[revPBE] Cu12Sb4S13 (I-43m): volume = 20.0 A^3/atom; vs lab value: volume 19.00 Å³/atom (295 K, diffraction)
[hybrid DFT (HSE06)] hexagonal Pd2Si: volume = 14.0 A^3/atom; vs lab value: volume 13.94 Å³/atom (diffraction)
[vdW-DF2] 312 MAX phase C2GeTi3: volume = 13.1 A^3/atom
[vdW-DF3-opt2] Cu (Fm-3m): volume = 11.7 A^3/atom; vs lab value: volume 11.79 Å³/atom (293 K, diffraction)
[DFT-PBEsol] ZnSnSb2 (I-42d): volume = 31.0 A^3/atom
[BEEF-vdW] GdRh2Si2 (I4/mmm): volume = 16.8 A^3/atom
[vdW-DF2] A15 Cr3Ga: volume = 12.8 A^3/atom; vs lab value: volume 12.58 Å³/atom (diffraction)
[DFT (r2SCAN)] rock-salt AsGd: volume = 25.5 A^3/atom; vs lab value: volume 25.08 Å³/atom (diffraction)
[DFT (LDA)] face-centered cubic Pb: volume = 29.1 A^3/atom; vs lab value: volume 30.33 Å³/atom (diffraction)
[r2SCAN-L] CrB-type NiZr: volume = 16.7 A^3/atom; vs lab value: volume 16.65 Å³/atom (diffraction)
[revPBE+D3] Cd3Cs2Te4 (Ibam): volume = 37.6 A^3/atom; vs lab value: volume 37.08 Å³/atom (diffraction)
[SCAN] K2Mg(CO3)2 (R-3m): volume = 11.8 A^3/atom
[DFT (LDA)] hexagonal Ce2O3: volume = 14.4 A^3/atom; vs lab value: Ce2O3 (P321): volume 15.80 Å³/atom (diffraction)
[BEEF-vdW] Cu3PS4 (Pmn21): volume = 18.1 A^3/atom; vs lab value: volume 17.52 Å³/atom (diffraction)
[r2SCANh] ScNi2 (Fd-3m): volume = 13.3 A^3/atom; vs lab value: volume 13.84 Å³/atom (diffraction)
[r2SCAN+D4] rock-salt FLi: volume = 7.9 A^3/atom; vs lab value: volume 8.17 Å³/atom (diffraction)
[r2SCAN0] B1 LuN: volume = 13.4 A^3/atom; vs lab value: volume 13.53 Å³/atom (diffraction)
[r2SCAN+D3] B1 FRb: volume = 22.0 A^3/atom; vs lab value: volume 22.43 Å³/atom (diffraction)
[HSEsol] B5CdK3O10 (P21/c) (remark: it relaxed far from the starting structure): volume = 14.0 A^3/atom; vs lab value: volume 13.75 Å³/atom (296 K, diffraction)
[rVV10] Ca2CuO3 (Immm): volume = 12.8 A^3/atom; vs lab value: volume 12.56 Å³/atom (diffraction)
[HSE06+D3] delta′-Al3Li: volume = 15.3 A^3/atom
[r2SCAN+rVV10] GaS9SbTb4 (Aea2): volume = 21.8 A^3/atom; vs lab value: volume 21.94 Å³/atom (293 K, diffraction)
[DFT (r2SCAN)] rock-salt LaN (Fm-3m): volume = 18.7 A^3/atom; vs lab value: volume 18.62 Å³/atom (diffraction)
[PBE+D3] CsCl-type AlRh: volume = 13.1 A^3/atom